| Formula | Space group | Theory | Volume [Å³ per atom] | lab value |
|---|---|---|---|---|
| niobium monosulfide | I4<sub>1</sub>md, no. 109 | DFT (r2SCAN) | 15.6 | NbS (P-6m2): volume 15.55 Å³/atom (diffraction) |